DFT results

F6 Ni1 Sr1 (R$\bar{3}$m) (at a pressure of 16 GPa) was studied in LDA, where its volume equals 9.9 Å³ per atom. Experimentally, F6 Ni1 Sr1 (R-3m) at ambient pressure has a volume of 12.02 Å³/atom (diffraction).

Within PET-OMat-S (machine-learned potential), Be1 Cs4 Sb2 (R$\bar{3}$m) is found to have a volume of 51.9 Å³ per atom.

Zr6InGa (Pm-3) was studied in rSCAN, where its volume equals 21.6 Å³ per atom.

Within r²SCAN, Hf6PtAl2 (P-62m) (at 2 GPa) is found to have a volume of 19.8 Å³ per atom.

Within r2SCAN+D3(BJ)-ATM, In1 O4 V1 (Pnc2) is found to have a volume of 11.3 Å³ per atom. In the lab, In1 O4 V1 (Cmcm) shows a volume of 13.53 Å³/atom (diffraction).

Within vdW-DF3-opt1, Mg1 S4 Sb1 Zn2 (I$\bar{4}$2m) is found to have a volume of 22.8 Å³ per atom.

Within GGA-PBEsol, ordered Rb$_{0.25}$Li$_{1.75}$O (P$\bar{4}$3m) is found to have a volume of 10.5 Å³ per atom.

S2 Se4 V3 (P$\bar{3}$m1) was studied in r2SCAN+D3(BJ), where its volume equals 19.4 Å³ per atom.